Simulation summary

When ZnS (P63mc) is measured, the volume is 19.81 Å³/atom (diffraction). DFT (PBEsol) gives ZnS (P42/mnm) an atomic volume of 20 A^3/atom.

PET-MAD-S 1.6 (machine-learned potential) gives Au$_{2}$CuSn (P2$_{1}$/m) an atomic volume of 18 A^3/atom.

EAM (force field) predicts that Fe$_{2}$PdPt (P3m1) has an atomic volume of 13 A^3/atom.

PET-OMat-S+D3(BJ) (machine-learned potential) gives ordered W$_{0.5}$Mo$_{0.5}$Se$_{2}$ (P-6m2) an atomic volume of 20 A^3/atom.

DFT (PBE) predicts that Sc$_{2}$Ni$_{2}$N$_{3}$Cl$_{3}$ (P-6m2) has an atomic volume of 15 A^3/atom.

PET-OMat-S (machine-learned potential) predicts that Mn$_{4}$InAlB$_{4}$ (Cmmm) (remark: doubtful: it relaxed to a cell whose proportions differ from the given one's by over 8%) has an atomic volume of 10 A^3/atom.

DFT (PBEsol) gives ordered PdTe$_{0.5}$Se$_{0.5}$ (P-6m2) (at a pressure of 1 GPa) an atomic volume of 23 A^3/atom.

rev-vdW-DF2 predicts that ordered W$_{0.5}$Mo$_{0.5}$S$_{2}$ (Pm) (+0.75% (001) biaxial strain) has an atomic volume of 18 A^3/atom.

MACE-MPA-0+D3(BJ) (machine-learned potential) gives MgSnZn$_{2}$O$_{4}$ (P-42m) an atomic volume of 14 A^3/atom.

PET-OMat-S (machine-learned potential) gives Ag3CdNiSe4 (P-43m) (+0.5% uniaxial strain along [001]) an atomic volume of 25 A^3/atom.

DFT (PBE) predicts that Fe$_{3}$Ni$_{3}$Cd$_{2}$C$_{2}$ (P4mm) has an atomic volume of 12 A^3/atom.

r2SCAN meta-GGA gives PdPt2NiSi4 (Pm) (at 2 GPa) an atomic volume of 14 A^3/atom.